crystal	symmetry	case	experimental value	theory	remark	result
molybdenum trioxide	P6/mmm	-	-	PBE	-	compression modulus 161 GPa
MnNiTiO4	Imma	-	-	SevenNet-0 (machine-learned potential)	not the ground state	compression modulus 152 GPa
nickel monosilicide	Pmmn	-	a = 3.027 Å (powder XRD, on the paper's own axes); NiSi (orthorhombic, Pnma): density 5.92 g/cm³ (theoretical density)	PBE	-	lattice parameter a 3.008 Å; lattice constant b 3.295 Å; unit-cell parameter c 4.717 Å; D_calc 6.163 g/cm³; average nearest-neighbor distance ⟨dNN⟩ 2.355 Å; minimum distance between any two atoms 2.355 Å
(0001) ordered Hf₀.₂Zr₀.₈Se₂ surface	R3̄m	15.0 Å film	-	PBEsol	-	electronic density of states near the Fermi level (within about 0.2 eV) 0.296 states/eV per atom
bismuth bromide	-	bismuth-site titanium in a sheet, 12.5% Ti	-	PBE	-	work function Φ 5.01 eV
InB₂N₃	-	neutral nitrogen-site vacancy in a sheet, 24-atom cell	-	PBE	-	total magnetic moment per cell 1 μ_B; max. atomic spin moment ms 0.293 μ_B
NbMo2	P-3m1	(10-10) surface, 7.7 Å film	-	PBEsol	-	electronic density of states near the Fermi level (within about 0.2 eV) 0.818 states/eV per atom
(112̄0) ordered Mg₀.₂Hg₀.₂Zn₀.₆S surface	R3m	5.8 Å film	-	PBEsol	-	γ_surf 0.47 J m-2
(010) intermetallic NiCu₂ surface	Immm	10.6 Å film	-	vdW-DF-cx	-	work function Φ 4.61 eV
corundum-type In2O3	R-3c	(10-11) surface, 4.6 Å film	In2O3 (Ia-3): ionisation energy 8.15 eV	PBEsol	-	valence band maximum below the vacuum level 5.99 eV
wurtzite copper hydride	-	neutral oxygen interstitial, 48-atom cell, Cu-rich	-	vdW-DF2	doubtful: it includes the strain energy of another functional's geometry	defect formation enthalpy ΔHf 0.05 eV
(111) CaF2-type cobalt disilicide surface	-	6.2 Å film	-	rVV10	-	electronic density of states near the Fermi level (within about 0.2 eV) 0.569 states/eV per atom